Calculated properties

## Al2HgNb2Si2Zn2 (Amm2)
DFT-r2SCAN results
volume: 16.4 Å³ per atom

## AgO6OsSr3 (R-3c)
DFT-HSE06 results
theoretical least direct gap: 2.61 eV

## FeMo2O4 (I41/amd)
r²SCAN+U results
shear modulus: 41 GPa
Young's modulus: 113 GPa

## AgB2Fe2Ni3O10 (Pbam)
r²SCAN+U results
formation energy: -1.65 eV per atom

## Al2K24P6Sb6Si2Te (P-3)
diffusion Monte Carlo on cohesion (with LDA's fixed nodes, against r²SCAN) results
correction by diffusion Monte Carlo to the cohesive energy: -0.04 eV per atom

## Ag2TcZn (P-3m1)
DFT-r2SCAN results
formation energy: 0.02 eV per atom

## AlCuSTe (Cc)
DFT-r2SCAN results
volume: 22.5 Å³ per atom

## BeFe2 (Cmcm)
DFT-PBEsol results
density: 6.87 g/cm³
energy above competing phases: 64 meV/atom
states at Fermi level: 0.64 per eV per atom

## Ti2Zn3Si (C2/m)
DFT-r2SCAN results
theoretical band gap: 0.00 eV

## Ti3VN4 (Pm-3m)
DFT-r2SCAN results
largest atomic moment: 1.53 μB
magnetisation: 0.00 T
size of the spin polarisation at Fermi level: 0.00 %
lead of parallel spins over the best other order: -223 meV per magnetic atom

## GaN6Nb3 (P1), without spin polarization
DFT-r2SCAN results
volume: 12.5 Å³ per atom

## Al15BeFe4Nb4 (P-4m2), double counting: fixed, bands: pbesol, kelvin: 600
PBEsol+DMFT at 600 K with a fixed double counting, paramagnetic results
paramagnet's gap by DMFT: 0.0 eV
paramagnet's largest lasting local moment along one axis by DMFT: 1.68 μB
largest instantaneous local moment along one axis by DMFT: 2.20 μB

## La2O4Sn (P212121)
r²SCAN+rVV10 results
formation energy: -3.02 eV per atom

## Mn7O16Si (Cmmm), (661) facet
r²SCAN+U results
surface energy: 1.87 J/m²

## CrMn2Co3B3 (Pmma), (001) surface
DFT-r2SCAN results
surface energy: 2.81 J/m²

## PtGa2SiS6 (C2/m)
r²SCAN+rVV10 results
volume: 19.6 Å³ per atom

## GaV2O4 (I41/amd)
r²SCAN+U results
formation energy: -2.37 eV per atom

## copper pyroarsenate (Fdd2)
r²SCAN+U+rVV10 results
formation energy: -1.20 eV per atom

## Li2O6RuTa (Pc)
DFT-r2SCAN results
net magnetic moment: 0.00 μB per atom

## Al2CoMn5Ta4 (Amm2), (110) facet
DFT-r2SCAN results
surface energy: 2.45 J/m²

## Yb2MoN4 (Pnma)
DFT-r2SCAN results
volume: 13.2 Å³ per atom

## Mn5B3 (I4/mcm)
DFT-r2SCAN results
theoretical band gap: 0.00 eV

## WN2 (P-6m2)
DFT-r2SCAN results
bulk modulus: 369 GPa

## sodium iron arsenide (P4/nmm)
DFT-r2SCAN results
bulk modulus: 47 GPa
experimental value: bulk modulus = 52.3 GPa (powder, synchrotron X-ray diffraction below 2.1 GPa)

## YIrO4 (P21/c)
DFT-r2SCAN results
largest atomic moment: 0.71 μB
magnetisation: 0.00 T
lead of parallel spins over the best other order: -41.3 meV per magnetic atom

## Fe6Mn2Ta (Imm2)
DFT-r2SCAN results
largest atomic moment: 4.09 μB
magnetisation: 1.65 T
size of the spin polarisation at Fermi level: 43 %
lead of parallel spins over the best other order: -13 meV per magnetic atom

## barium monoferrite (Cc)
r²SCAN+U results
volume: 14.7 Å³ per atom
experimental value: BaFe2O4 (Cmc21): volume = 15.47 Å³/atom (diffraction)

## Hf4N9Na2V3 (C2/m)
DFT-r2SCAN results
volume: 10.8 Å³ per atom

## InSn2Bi (Pmmn)
r²SCAN+rVV10 results
theoretical band gap: 0.00 eV

## GeSSe2 (P21/c)
DFT-r2SCAN results
formation energy: -0.23 eV per atom

## DyLu2Co9 (R-3m)
DFT-r2SCAN results
remark: 4f moments left out
largest atomic moment: 1.86 μB
magnetisation: 0.87 T
size of the spin polarisation at Fermi level: 61 %
lead of parallel spins over the best other order: 63 meV per magnetic atom

## AgErSi3Sr (Fmmm)
DFT-r2SCAN results
density: 5.81 g/cm³
energy above competing phases: 41 meV/atom
states at Fermi level: 0.42 per eV per atom